Simulation summary

Li2TlAsSe2S2 (space group Fmm2) by r2SCAN meta-GGA => mean atomic volume 24.1 Å³/atom
L10 CoNi, (110) surface, 3.4 Å film by GGA-PBEsol => electronic density of states near the Fermi level (within about 0.2 eV) 1.325 states/eV per atom, electron spin polarization in an energy window around E_F -77.54 %, highest spin magnetic moment among all atomic sites 1.920 μB
MgB2C2 (space group Pnnm), neutral C interstitial, 60-atom cell, from the pure elements by DFT-LDA (remark: doubtful: it includes the strain energy of another functional's geometry) => formation energy E_f 4.23 eV
BiSbP2 (space group Pm) by r2SCAN meta-GGA => cell parameter a 4.283 angstrom, cell parameter along the b axis 4.012 angstrom, c 5.876 angstrom, density 6.483 g/cm^3, mean nearest-neighbor separation 2.646 angstrom, mean P–neighbor distance (6 nearest neighbors) 2.957 angstrom
SrRu2O6 (space group P-31m), (11-20) surface, 7.9 Å film by HSE06 hybrid DFT => calculated band-gap energy 0.00 eV [experiment: bulk SrRu2O6 (P-31m): band gap = 0.4 eV (single crystal, 10 K, Ru L3 RIXS)]
Ga4Al2BP7 (space group R3m), neutral antisite boron on the phosphorus sublattice (BP) (site 1 of 7), 56-atom cell, from the pure elements by DFT-LDA (remark: doubtful: it includes the strain energy of another functional's geometry) => formation energy E_f 2.69 eV
Zr2TiC2 (space group C2/m), (010) surface, 7.0 Å film by HSE06 hybrid DFT (remark: doubtful: it includes the strain energy of another functional's geometry) => surface energy per unit area 1.73 J m⁻²
AgInSeTe (space group Cc), (010) surface, 8.8 Å film by r2SCAN meta-GGA => E_vac − E_CBM 4.23 eV
MoRuGe4 (space group P21/m), (010) surface, 7.0 Å film by r2SCAN meta-GGA => surface energy per unit area 1.34 J m⁻²
YZrAs (space group I4/mmm), neutral Zr vacancy, 30-atom cell by r2SCAN meta-GGA => electronic density of states near the Fermi level (within about 0.4 eV) 0.794 states/eV per atom
Na3TaS4 (space group I-42m), Ru substituting for Ta, 1 in 5 by HSE06 hybrid DFT => calculated widest band gap in the vicinity of the Fermi level 1.207 eV, calculated HOMO-LUMO energy gap ΔE_HL 1.207 eV, total spin moment per cell 1 μB, highest spin magnetic moment among all atomic sites 0.542 μB
Zr4Nb2C3N3 (space group C2/m), tungsten at the zirconium position (WZr), 1 in 12 by GGA-PBEsol => substitutional energy 3.02 eV
Ti4NiGaN2 (space group P-6m2), cadmium at the gallium position (CdGa), 1 in 4 by r2SCAN meta-GGA => substitutional energy 1.36 eV
GdNi3PdIn (space group R3m) by GGA-PBEsol => mean atomic volume 15.0 Å³/atom
Y6Co3Pd2AuC3 (space group C2/m) by GGA-PBEsol => mean atomic volume 17.3 Å³/atom
PtNi4 (space group I4/m) by r2SCAN meta-GGA => magnetic moment per atom 0.70 μB/atom